We ran HSE on a (110) slab of monoclinic Ti3Se4 (No. 12) (16.6 Å film) and found that its calculated electronic band gap is 0.00 eV. Experimentally, bulk Ti3Se4 (C2/m) has a band gap of 0 eV (metallic, no gap). When a neutral Ti-on-Mo antisite in TiTaMo2Co12 (P-6m2) (48-atom cell, from the pure elements) is calculated with r2SCAN+SOC (remark: doubtful: it includes the strain energy of another functional's geometry), the defect formation energy is -0.87 eV. When a (100) slab of tetragonal Pd6CuAs (No. 139) (4.0 Å film) is calculated with HSE, the workfunction is 4.97 eV. When a (11-20) slab of trigonal BaZnOS (No. 156) (8.0 Å film) is calculated with LDA (remark: doubtful: it includes the strain energy of another functional's geometry), the surface energy per unit area is 0.59 J/m². We ran PET-OMAD-S (machine-learned potential) on orthorhombic Pt3Ag7 (No. 25) and found that its formation energy per atom is 0.03 eV per atom. We ran GGA-PBEsol on a (101) slab of tetragonal Ti5Mn4Fe (No. 123) (5.8 Å film) (remark: doubtful) and found that its net magnetization is 0.57 Bohr magnetons per atom. We ran GGA-PBEsol on V_{Ni}^{×} (site 2 of 2) in hexagonal Ni6InSb (No. 187) (24-atom cell, from the pure elements) and found that its defect formation energy is 0.80 eV. We ran HSE06+D3 on orthorhombic SrO4Cl2 (No. 68) and found that its calculated lowest direct band-gap energy E_dir is 4.450 eV.